HSE gives Pt9AuSn2 (P4/mmm) a calculated energy gap of 0.0 eV.
MACE-MPA-0 (machine-learned potential) predicts that Ba2MnSeO6 (P4/mmm, tetragonal) (remark: not the ground state) has a lowest q = 0 optical phonon frequency ν_opt (minus sign if imaginary) of -473.5 cm^-1.
PET-OMat-S (machine-learned potential) predicts that Ta2MoGe2Si4 (C2) has a GH of 120.0 GPa, a Hill Young's modulus EH of 293.8 GPa, a Poisson's ratio (Voigt–Reuss–Hill average) of 0.225, a longitudinal sound velocity vl (polycrystalline) of 6.170 km/s, a S-wave velocity of the polycrystalline material of 3.676 km/s and a Debye temperature from elastic wave velocities of 492.7 K.
r²SCAN gives Mo2FePt9 (P4/mmm, tetragonal) (on the lattice of Cr2FePt9) a mean density of states in a window of roughly ±0.4 eV centred on EF of 0.923 states/eV per atom, a spin polarization near EF of 4.60 %, a GH of 99.86 GPa, a Hill Young's modulus EH of 269.3 GPa, an elastic modulus C11 of 388.3 GPa and an elastic modulus C12 of 268.4 GPa.
GW (G0W0@HSE06) predicts that MgZn2HgSe4 (I-4) has a calculated minimum direct energy gap of 2.297 eV.
WC predicts that CrIr5As (P4/mmm) (on the lattice of CrPt5As) has a calculated energy gap of 0.0 eV.
HSE03 predicts that Au2Ag2Sn3 (Amm2) has a calculated energy gap of 0.0 eV.
PET-MAD-S 1.6 (machine-learned potential) gives Cu3Al3SiSe8 (P-4, tetragonal) a GH of 27.59 GPa, a Hill Young's modulus EH of 71.07 GPa, an elastic modulus C11 of 79.11 GPa, an elastic modulus C12 of 39.07 GPa, an elastic modulus C13 of 47.18 GPa and an elastic modulus C33 of 78.28 GPa.
LDA gives Hf3SSeTe4 (P3m1) (at 8 GPa) a calculated energy gap of 0.0 eV.
PBEsol+D3 gives C6H5I2N (P212121) (-1% biaxial strain in the (010) plane) a hole eff. mass (directional harmonic avg.) of 5.583 m_e.
MACE-MPA-0 (machine-learned potential) gives HfNiSiAs (P4/nmm) a GH of 69.93 GPa, a Hill Young's modulus EH of 179.1 GPa, an elastic modulus C11 of 215.7 GPa, an elastic modulus C12 of 120.5 GPa, an elastic modulus C13 of 103.9 GPa and an elastic modulus C33 of 159.3 GPa.
MACE-MPA-0 (machine-learned potential) gives Ir3Co4Ni (P4mm, tetragonal) a GH of 128.2 GPa, a Hill Young's modulus EH of 329.4 GPa, an elastic modulus C11 of 454.8 GPa, an elastic modulus C12 of 125.3 GPa, an elastic modulus C13 of 198.3 GPa and an elastic modulus C33 of 342.5 GPa.
r²SCAN predicts that Ti5Mo4Al (P4/mmm) has a cell volume per atom of 16 Å^3/atom.
HSE predicts that TaZn3 (P-6m2, hexagonal) has a ΔHf of 0.0 eV per atom.
revTPSS gives TaRhCo2 (P4/mmm, tetragonal) (remark: doubtful: it includes the strain energy of another functional's geometry) a ΔHf of -0.3 eV per atom.
HSE12 predicts that MgInB4 (P6/mmm, hexagonal) has a calculated energy gap of 0.0 eV.
r²SCAN gives Rb4ZnCdGeSn (Cm, monoclinic) a conduction-band effective mass of 0.77 m_e.
r²SCAN+rVV10 predicts that Fe2Sb3 (R-3c) (+1.5% biaxial strain in the (0001) plane) has a magnetic moment of 0.9 μB/atom.
rMS-RPBEl gives HfCrN (P4/nmm) a mean density of states in a window of roughly ±0.2 eV centred on EF of 0.508 states/eV per atom.
EAM (force field) predicts that Co2Ni (C2/m, monoclinic) has a cell volume per atom of 11 Å^3/atom.
HSE predicts that TiRh (P4/mmm) has a ΔHf of -0.9 eV per atom. In the lab, TiRh (phase not stated) shows a formation enthalpy of -143 kJ/mol (calorimetry at 1400 K, high-temperature mixing calorimetry).
GGA-PBEsol gives Sr2MgPb3 (Cm, monoclinic) a GH of 14.18 GPa, a Hill Young's modulus EH of 37.21 GPa, a Poisson's ratio (Voigt–Reuss–Hill average) of 0.312, a longitudinal sound velocity vl (polycrystalline) of 2.684 km/s, a S-wave velocity of the polycrystalline material of 1.403 km/s and a Debye temperature from elastic wave velocities of 147.9 K.
r²SCAN gives In2Al4As3P3 (P3m1) a conduction-band effective mass of 0.35 m_e.
PET-MAD-S 1.6+D3(BJ) (machine-learned potential) gives CO2 (R-3c, rhombohedral) (at 2 GPa) a cell volume per atom of 12 Å^3/atom. Experimentally, CO2 (Pa-3) at ambient pressure has a volume of 14.82 Å³/atom (150 K, diffraction).